When the barium manganese arsenide BaMn2As2 in I4/mmm is calculated with MS2, the volume is 22.5 Å³ per atom. We ran LAK on Hg3AsS4Br in P63mc and found that its volume is 27.4 Å³ per atom. When hexagonal VSi2 is calculated with HSEsol, the volume is 12.2 Å³ per atom. Measurements on it find a volume of 12.82 Å³/atom (diffraction). When the magnesium chromium oxide MgCr2O4 in Fd-3m is calculated with PBE+D3, the volume is 10.3 Å³ per atom. Measurements on it find a volume of 10.32 Å³/atom (293 K, diffraction). When anti-CdCl2-type Y2C is calculated with LAK, the volume is 23.7 Å³ per atom. In the lab, Y2C (R-3m) shows a volume of 22.71 Å³/atom (diffraction). When Pb3BiV3O12 in Cc is calculated with BLYP, the volume is 18.4 Å³ per atom. When Mn3B4 in Immm is calculated with optB86b-vdW, the volume is 7.9 Å³ per atom. Experiment gives it a volume of 8.24 Å³/atom (diffraction). When CeNiC2 in Amm2 is calculated with PBEsol, at 300 K with vibrations, on the crystal relaxed again in that, the volume is 12.6 Å³ per atom. When anatase (TiO2) is calculated with vdW-DF3-opt2, the volume is 11.4 Å³ per atom. Experimentally, TiO2 (I41/amd) has a volume of 11.36 Å³/atom (diffraction). We ran MS2 on Ni2MnIn in Fm-3m and found that its volume is 13.5 Å³ per atom. In experiments on it, the volume is 14.01 Å³/atom (diffraction). When tetragonal spinel LiZnNbO4 is calculated with RPBE, the volume is 11.8 Å³ per atom. When it is measured, the volume is 11.09 Å³/atom (diffraction). We ran GGA-PBEsol on CrB-type ScSi and found that its volume is 17.6 Å³ per atom. When half-Heusler HfNiSn in F-43m is calculated with HSE, the volume is 18.7 Å³ per atom. When it is measured, the volume is 18.76 Å³/atom (diffraction). When the holmium manganese oxide HoMnO3 in P6_3cm is calculated with HSE06+D3, the volume is 11.9 Å³ per atom. In experiments on it, the volume is 12.43 Å³/atom (diffraction). When the potassium niobium sulfide K4Nb2S11 in Pca2_1 is calculated with r²SCAN, the volume is 26.4 Å³ per atom. Experiment gives it a volume of 25.87 Å³/atom (293 K, diffraction). We ran DFT-LDA on perovskite EuMnO3 and found that its volume is 10.3 Å³ per atom. As measured, it has a volume of 11.67 Å³/atom (diffraction).